Compound  Space group  Method  Result  measured
NiV  I41/amd  r2SCAN  maximum local magnetic moment 1.08 Bohr magnetons; μ_0M_s 0.76 T; magnitude of the spin polarization at the Fermi level 22 %; E(lowest non-FM order) − E(FM) 30 meV per magnetic atom  -
PbBr4  P21/c  r2SCAN+rVV10  formation enthalpy -0.49 eV per atom  -
SnSe2 (tin diselenide)  P21/c  r2SCAN+rVV10  volume 33.3 Å^3/atom  SnSe2 (P-3m1): volume = 25.64 Å³/atom (diffraction)
Al40Sc24O95Te  P1  HSE06  theoretical bandgap 3.69 eV  -